Task: estimate the r2SCANh result for Al4SiC4 (P63mc) (-1% uniaxial strain along [0001]).
Answer: calculated energy band gap 2.05 eV
In experiments on unstrained Al4SiC4 (hexagonal, P63mc), the band gap is 2.4 eV (single crystal, UV-Vis-NIR transmittance).

Task: estimate the rVV10 result for C18H8N4O2 (C2/m, no. 12) (under an applied pressure of 4 GPa).
Answer: atomic volume 8.4 Å³ per atom
In the lab, C18H8N4O2 (C2/m) at ambient pressure shows a volume of 10.04 Å³/atom (296 K, diffraction).